Calculated properties

| formula | symmetry | system | functional | remark | result | expt. |
|---|---|---|---|---|---|---|
| zinc-blende GaAs | F-43m | - | DFT-PBE | - | volume 24.0 Å³ per atom | volume 22.59 Å³/atom (diffraction) |
| AlB2-type NbB2 | P6/mmm | +1% uniaxial strain along [0001] | DFT-PBEsol | - | lowest optical phonon at the zone centre (negative if imaginary) 429.0 cm⁻¹; electrons' mean free path at 300 K 7.262 nm | - |
| tetragonal BaO2 | - | +2.4% biaxial strain in the (001) plane | SevenNet-0 (machine-learned potential) | - | lowest optical phonon at the zone centre (negative if imaginary) 121.1 cm⁻¹ | - |
| tetragonal BAlN2 | P-4m2 | - | SCAN | - | volume 8.0 Å³ per atom | - |
| beta-cristobalite SiO2 | I-42d | - | non-SCC DFTB (tight binding) | - | volume 14.1 Å³ per atom | SiO2 (P3221): volume 12.55 Å³/atom (diffraction) |
| ReC2 | P63/mmc | on the lattice of ReB2 | DFT-r2SCAN | - | density of states within about 0.2 eV of the Fermi level 0.540 states/eV per atom; Drude plasma energy (mean over directions) 7.771 eV; Drude plasma energy (in the basal plane) 7.783 eV; Drude plasma energy (along c) 7.746 eV; resistivity times mean free path, ρλ (mean over directions) 5.437 10⁻¹⁶ Ω m²; resistivity times mean free path, ρλ (in the basal plane) 5.559 10⁻¹⁶ Ω m² | - |
| TlBiS2 | R-3m | at 4 GPa | DFT-PBEsol | - | shear modulus (Hill average) 28.81 GPa; Young's modulus (Hill average) 75.43 GPa; elastic constant C11 109.9 GPa; elastic constant C12 37.70 GPa; elastic constant C13 54.44 GPa; elastic constant C33 81.02 GPa | - |
| B1 NaI | - | - | DFT-PBE | - | shear modulus (Hill average) 8.45 GPa; Young's modulus (Hill average) 21.43 GPa; elastic constant C11 30.35 GPa; elastic constant C12 7.96 GPa; elastic constant C44 6.99 GPa; Poisson's ratio (Hill average) 0.268 | shear modulus 8.5 GPa (polycrystal, 298 K), Young's modulus 22 GPa, C11 30.1 GPa (at 300 K, on a single crystal), C12 8.8 GPa (NaCl structure, single crystal, 298 K, adiabatic, ultrasonic), C44 7.3 GPa (NaCl type, single crystal, 298 K), Poisson's ratio 0.27 (polycrystal, 298 K) |
| tetragonal BInN2 | I-42d | - | DFT-PBEsol | - | shear modulus (Hill average) 123.4 GPa; Young's modulus (Hill average) 313.7 GPa; elastic constant C11 418.8 GPa; elastic constant C12 143.0 GPa; elastic constant C13 184.7 GPa | - |
| tetragonal YAg2B2C | I4/mmm | on the lattice of YNi2B2C | DFT-r2SCAN | - | resistivity times mean free path, ρλ (along c) 15.04 10⁻¹⁶ Ω m² | - |
| trigonal titanium tungsten carbide (TiWC) | P3m1 | - | DFT-PBEsol | - | resistivity times mean free path, ρλ (mean over directions) 43.77 10⁻¹⁶ Ω m²; resistivity times mean free path, ρλ (in the basal plane) 49.34 10⁻¹⁶ Ω m²; resistivity times mean free path, ρλ (along c) 35.72 10⁻¹⁶ Ω m²; Poisson's ratio (Hill average) 0.291; longitudinal speed of sound in a polycrystal 6.216 km/s; transverse speed of sound in a polycrystal 3.377 km/s | - |
| bcc W | - | -1% biaxial strain in the (001) plane | DFT-PBEsol | - | resistivity times mean free path, ρλ (in the basal plane) 7.628 10⁻¹⁶ Ω m²; resistivity times mean free path, ρλ (along c) 7.888 10⁻¹⁶ Ω m²; energy relative to the unstrained cell 5.651 meV/atom; mean in-plane stress, positive in tension -6.102 GPa | - |
| delafossite AgInO2 | - | - | DFT-PBEsol | - | shear modulus (Hill average) 31.58 GPa; Young's modulus (Hill average) 87.39 GPa; elastic constant C11 172.8 GPa; elastic constant C12 74.08 GPa; elastic constant C13 90.50 GPa | - |
| orthorhombic ordered Sn0.25Si0.75 | Fmm2 | -0.5% biaxial strain in the (001) plane | DFT-r2SCAN | - | longest distance from Si to its first shell of neighbours 2.623 Å; strain normal to the (001) plane 0.375 % | - |
| B2 IrAl | - | - | DFT-PBEsol | doubtful | density of states within about 0.2 eV of the Fermi level 0.264 states/eV per atom | - |
| tetragonal YC2 | I4/mmm | +1.5% shear strain between [001] and [100] | MACE-MPA-0 (machine-learned potential) | without LO-TO splitting | top optical phonon 1646 cm⁻¹ | - |
| Be | P63/mmc | -1.5% biaxial strain in the (10-10) plane | DFT-PBEsol | - | density of states within about 0.2 eV of the Fermi level 0.060 states/eV per atom; Drude plasma energy (mean over directions) 5.774 eV; resistivity times mean free path, ρλ (mean over directions) 18.70 10⁻¹⁶ Ω m²; energy relative to the unstrained cell 3.979 meV/atom; mean in-plane stress, positive in tension -5.457 GPa | - |
| cubic In4SbN3 | P-43m | - | revTPSS | doubtful: it includes the strain energy of another functional's geometry | energy of formation 0.38 eV per atom | - |
| cubic yttrium lutetium platinum antimonide (YLu3Pt4Sb4) | P-43m | - | DFT-PBEsol | - | bulk modulus 114 GPa | - |
| trigonal HfTi2CN2 | P-3m1 | - | PW91 | - | energy of formation -1.52 eV per atom | - |
| antifluorite Rb2S | Fm-3m | - | DFT-PBEsol | - | lowest optical phonon at the zone centre (negative if imaginary) 82.86 cm⁻¹; mean lattice thermal conductivity at 300 K 2.623 W/(m K); mean lattice thermal conductivity at 300 K with a single isotope of each element 2.639 W/(m K) | - |
| CaScSiH | P-6m2 | - | DFT (LDA) | - | calculated band gap 0.00 eV | - |
| GaAl2P3 | I-4m2 | - | DFT-PBEsol | - | volume 20.4 Å³ per atom | - |
| CsK3H4 | Pm-3m | - | r2SCAN+D3(BJ) | - | volume 25.1 Å³ per atom | - |
| hexagonal W2BSi | P-6m2 | - | DFT-r2SCAN | - | volume 13.0 Å³ per atom | - |
| trigonal ordered Sc0.5Al0.5N | P3m1 | - | PBE0 | - | calculated smallest direct gap 5.354 eV | - |
| orthorhombic Ti-Ta-Al compound TiTaAl2 | Pmmm | - | DFT-r2SCAN | - | Poisson's ratio (Hill average) 0.265; longitudinal speed of sound in a polycrystal 5.893 km/s; transverse speed of sound in a polycrystal 3.330 km/s; elastic Debye temperature 435.3 K | - |
| AlScIn2N4 | I-4m2 | - | DFT-r2SCAN | - | volume 11.4 Å³ per atom | - |
| cubic BAs | - | - | DFT-PBEsol | - | bulk modulus 141 GPa | bulk modulus 148 GPa (cubic) |
| ReSi | P213 | - | DFT-PBEsol | - | Poisson's ratio (Hill average) 0.329; longitudinal speed of sound in a polycrystal 5.612 km/s; transverse speed of sound in a polycrystal 2.830 km/s; elastic Debye temperature 396.7 K | Debye temperature 420 K (FeSi type, calorimetric, extrapolated to 0 K) |
| rhombohedral NaNCO | R3m | -1% biaxial strain in the (11-20) plane | vdW-DF | - | energy relative to the unstrained cell 0.639 meV/atom; mean in-plane stress, positive in tension -0.703 GPa | - |
| face-centered cubic Ir | - | +3.6% uniaxial strain along [001] | AM05 | - | density of states within about 0.2 eV of the Fermi level 0.936 states/eV per atom; mean Fermi velocity 7.772 10⁵ m/s; Drude plasma energy (mean over directions) 10.51 eV; Drude plasma energy (in the basal plane) 10.43 eV; Drude plasma energy (along c) 10.68 eV; resistivity times mean free path, ρλ (mean over directions) 3.722 10⁻¹⁶ Ω m² | Ir (Fm-3m): product of resistivity and mean free path 3.8 10⁻¹⁶ Ω m² (film, 295 K, by Fuchs' model, Fuchs-Sondheimer fit of resistivity against thickness) |